Simulation summary

- orthorhombic I in Cmce, No. 64: revTPSS length of lattice vector a 8.100 Å, lattice constant b 4.527 Å, cell length c 9.925 Å [experimental value: a = 4.78, c = 9.77 Å (on the paper's own axes)]
- δ′-LiAl3 in Pm-3m: AM05 length of lattice vector a 3.995 Å [experimental value: a = 4.01 Å (δ' (L1_2), precipitate in Al-Li alloys)]
- C in Fd-3m: r2SCAN+rVV10 polycrystalline shear modulus G 550 GPa, E (polycrystalline average) 1175 GPa, isotropic Poisson's ratio 0.0686, C11 1114 GPa, C12 124 GPa, C13 124 GPa [experimental value: shear modulus = 535.7 GPa (diamond, isotropic polycrystal average), Young's modulus = 1141 GPa (diamond), Poisson's ratio = 0.07 (diamond, indenter), C11 = 1076 GPa (diamond, 300 K), C12 = 124.5 GPa (diamond, 300 K)]
- monoclinic Al2Mo3O12: revPBE+D3 (remark: D3 may have made this false) optical permittivity ε_opt 3.28
- perovskite DyFeO3: r2SCAN meta-GGA V/N 11.2 Å^3/atom [experimental value: volume = 11.31 Å³/atom (293 K, diffraction)]
- Eu1 O4 V1 in I41/amd, No. 141: DFT (PBE) length of lattice vector a 7.339 Å, cell length c 6.412 Å [experimental value: a = 7.237, c = 6.367 Å (zircon)]
- spinel MnFe2O4 in Fd-3m: PBE0 bulk elastic modulus 176 GPa [experimental value: bulk modulus = 185 GPa (spinel)]
- gamma-CuBr: revPBE V/N 24.5 Å^3/atom [experimental value: volume = 23.03 Å³/atom (diffraction)]
- EuBiW2O9 in Pnma: revPBE+D3 length of lattice vector a 32.637 Å, lattice constant b 5.693 Å, cell length c 4.002 Å [experimental value: a = 32.295, b = 5.652, c = 3.985 Å (293 K, diffraction, on the paper's own axes)]
- siderite (FeCO3) in R-3c: RPBE spin magnetic moment μ_S on the iron atom 3.38 Bohr magnetons [experimental value: ordered moment = 5 μB (calcite type, for Fe, neutron diffraction)]
- ε-FeSi in P213, No. 198: r2SCAN meta-GGA (remark: without LO-TO splitting) highest Γ-point phonon frequency 457 cm-1 [experimental value: highest zone-centre phonon = 466 cm⁻¹ (cubic, single crystal, 20 K, infrared reflectivity with Kramers-Kronig analysis)]
- Mn2ZnAs2 in P-3m1: LAK calculated energy gap 0.89 eV
- smithsonite (ZnCO3) in R-3c: PET-OMAD, Reuss's bound at 300 K, on a structure that the potential relaxed and DFT didn't bulk elastic modulus 109 GPa [experimental value: bulk modulus = 124 GPa]
- frohbergite (FeTe2): r2SCAN0 spin magnetic moment μ_S on the iron atom 2.58 Bohr magnetons
- Ru2VSi in Fm-3m: revPBE+D3 length of lattice vector a 5.840 Å
- Br2 La1 S2 Sb1 in P21/c, No. 14: r2SCAN+D3 V/N 28.3 Å^3/atom [experimental value: volume = 28.48 Å³/atom (diffraction)]
- O4 W1 Zn1 in P2/c, No. 13: vdW-DF2, Reuss's bound, as under hydrostatic pressure bulk elastic modulus 116 GPa [experimental value: bulk modulus = 145 GPa (wolframite)]
- chalcostibite CuSbS2: r2SCAN+rVV10 top Γ-point phonon frequency ν_max with the long-range dipole-dipole (LO-TO) correction 348 cm-1
- Ba4 Cl2 Ge3 S9 in P63, No. 173: DFT (PBEsol) length of lattice vector a 9.738 Å, cell length c 11.987 Å [experimental value: a = 9.82, c = 12.054 Å (293 K, diffraction)]
- B1 Li1 O3 Sr1 in P21/c, No. 14: BEEF-vdW length of lattice vector a 6.673 Å, lattice constant b 6.715 Å, cell length c 7.882 Å, unit-cell angle β 123.60 ° [experimental value: a = 6.476, b = 6.684 Å (diffraction, on the paper's own axes)]
- Fe1 La4 Sb2 Se10 in Pbcm, No. 57: HSEsol (remark: in its own antiferromagnetic order) magnetic moment 0.00 μB/atom
- antifluorite Na2Se: r2SCANh calculated energy gap 3.18 eV
- RbPb2Cl5 in P21/c: RPBE ΔE_f -1.40 eV atom⁻¹
- As2 Ba1 Mn2 in I4/mmm, No. 139: r2SCAN meta-GGA length of lattice vector a 4.167 Å, cell length c 13.478 Å [experimental value: a = 4.169, c = 13.473 Å (tetragonal ThCr2Si2-type, single crystal, 293 K, single-crystal x-ray diffraction)]